1. FeW2Ti (space group Fm-3m, #225), double counting: fixed, bands: pbesol, kelvin: 600: PBEsol+DMFT at 600 K with a fixed double counting, paramagnetic paramagnetic DMFT band gap 0.0 eV, m*/m_DFT from DMFT 1.59, Sommerfeld constant per formula unit calculated within DMFT 19.2 mJ/(mol K²), maximum persistent local magnetic moment along one axis in the paramagnetic state (DMFT) 0.82 Bohr magnetons, largest equal-time local moment ⟨m_z²⟩^(1/2) from dynamical mean-field theory (DMFT) 1.96 Bohr magnetons
2. LiAlCr4O6 (space group C222): r2SCAN+U elastic shear modulus 46 GPa, Young's modulus E 124 GPa
3. ScSbS3 (space group Pnma, #62): r2SCAN+rVV10 calculated electronic band gap 1.71 eV
4. Al2CoSi (space group C2/m, #12): r²SCAN ΔEf -0.24 eV per atom
5. SnZn2Zr2 (space group C2/m, #12): r²SCAN calculated density 7.38 g/cm3, signed distance to the hull of all other phases (positive above) 55 meV atom⁻¹, cohesive energy per atom 3.95 eV per atom, total density of states (TDOS) at EF 0.45 per eV per atom
6. Nb2MnB4 (space group Immm), (112) surface: r²SCAN specific surface energy 2.53 J m⁻²
7. GaFeO3 (space group Cm, #8): r2SCAN+U calculated density 5.32 g/cm3; vs measured: GaFeO3 (Pna21): density = 5330 kg/m³
8. MnBr2 (space group P-3, #147): r2SCANh calculated smallest direct gap 4.28 eV, calculated density 4.42 g/cm3; vs measured: MnBr2 (P-3m1): band gap = 4.4 eV (film, 1 layer, 1.7 K, scanning tunnelling spectroscopy), density = 4.385 g/cm³ (298 K, specific gravity 25/4 C)
9. La2WO7 (space group P3, #143): r2SCAN+rVV10 magnetization M 0.00 μB/atom
10. AlMn2 (space group I4/mmm, #139): OFR2 calculated density 6.74 g/cm3, total density of states (TDOS) at EF 0.91 per eV per atom
11. Ga2O (space group P2_1/c, #14): r²SCAN volume 15.9 Å^3/atom
12. BiCa (space group P6_3/mmc, #194): r²SCAN calculated density 6.03 g/cm3, cohesive energy per atom 3.12 eV per atom, total density of states (TDOS) at EF 0.042 per eV per atom